Calculated properties

As measured, ZnGeO3 (R-3) has a = 4.957, c = 13.86 Å (ilmenite type, high-pressure phase).
Task: estimate the PBEsol result for ilmenite-type ZnGeO3.
Answer: lattice constant a 4.982 Å and lattice constant c 13.83 Å

Task: estimate the r2SCAN result for an Al_Si center in tetragonal Rh2ThSi2 (space group I4/mmm, tetragonal) (1-in-10 replacement).
Answer: lattice constant a 4.121 Å, lattice constant c 10.13 Å, mean distance from the doped site to its 5 nearest neighbours 2.480 Å and change in volume per atom 0.818 %

Q: What does PBEsol give for a N_O center in ilmenite-type LiAsO3 (space group R-3, rhombohedral) (1-in-24 replacement)?
A: The lattice constant a is 4.852 Å, the lattice constant c is 14.27 Å, the mean distance from the doped site to its 3 nearest neighbours is 1.953 Å and the change in volume per atom is 0.650 %.

Task: estimate the PBE result for a Zn_Al center in tetragonal Al2MnO4 (space group I4_1/amd, tetragonal) (1-in-8 replacement).
Answer: lattice constant a 5.876 Å, lattice constant c 8.224 Å, mean distance from the doped site to its 6 nearest neighbours 2.118 Å and change in volume per atom 0.734 %

Task: estimate the PBEsol result for monoclinic PdPtSe4 (space group P2_1/c, monoclinic).
Answer: lattice constant a 5.731 Å, lattice constant b 5.863 Å and lattice constant c 7.808 Å

Q: What does PBE give for a Nb_W center in tetragonal MoWO6 (space group P4mm, tetragonal) (1-in-4 replacement)?
A: The lattice constant a is 5.352 Å, the lattice constant c is 4.081 Å, the mean distance from the doped site to its 5 nearest neighbours is 1.942 Å and the change in volume per atom is 1.175 %.

Task: estimate the r2SCAN result for monoclinic Sn2Si3GeN8 (space group Pm, monoclinic).
Answer: lattice constant a 7.920 Å, lattice constant b 3.091 Å and lattice constant c 8.060 Å

Experiment gives Sr2H3I (P-3m1) a = 4.26, c = 7.749 Å.
Q: What does r2SCAN give for trigonal Sr2H3I (space group P-3m1, trigonal)?
A: The lattice constant a is 4.240 Å and the lattice constant c is 7.675 Å.

Task: estimate the r2SCAN result for a freestanding sheet of Mo2Se3Te.
Answer: lattice constant a 3.378 Å, lattice constant b 5.841 Å, mean distance to the nearest neighbour 2.563 Å, height between the outermost atoms 3.523 Å and mean distance from Mo to its 6 nearest neighbours 2.582 Å

Q: What does r2SCAN give for trigonal Zn3Hg3Se3Te2S (space group P31m, trigonal)?
A: The lattice constant a is 7.339 Å and the lattice constant c is 7.006 Å.

Task: estimate the r2SCAN result for rhombohedral HgMgSeTe (space group R3m, rhombohedral).
Answer: lattice constant a 4.448 Å and lattice constant c 21.67 Å

Task: estimate the PBEsol result for rhombohedral Ge3Si (space group R-3m, rhombohedral).
Answer: lattice constant a 3.975 Å and lattice constant c 38.92 Å

Task: estimate the PBEsol result for a Cd_Bi center (site 2 of 2) in rhombohedral TiBi2MgS6 (space group R3, rhombohedral) (1-in-6 replacement).
Answer: lattice constant a 6.622 Å, lattice constant c 17.12 Å, mean distance from the doped site to its 6 nearest neighbours 2.713 Å and change in volume per atom -2.062 %

Q: What does PBE give for Fe substituting for Al (12-fold site) in IrCuAl2 (space group Cmme) (1 in 16)?
A: The lattice constant a is 5.088 Å, the lattice constant b is 8.187 Å, the lattice constant c is 5.224 Å, the mean distance from the doped site to its 12 nearest neighbours is 2.698 Å and the change in volume per atom is -0.222 %.

Measurements on Zn2Hf (Fd-3m) find a = 7.32 Å (diffraction).
Q: What does PBEsol give for cubic Laves phase Zn2Hf?
A: The lattice constant a is 7.234 Å.

Q: What does r2SCAN+D3(BJ) give for Cl substituting for Se (next to 2 Sn and 1 Ta) in TaSnS2Se2 (space group Pm) (1 in 8)?
A: The lattice constant a is 5.928 Å, the lattice constant b is 3.629 Å, the lattice constant c is 6.671 Å, the mean distance from the doped site to its 3 nearest neighbours is 2.757 Å and the change in volume per atom is 0.194 %.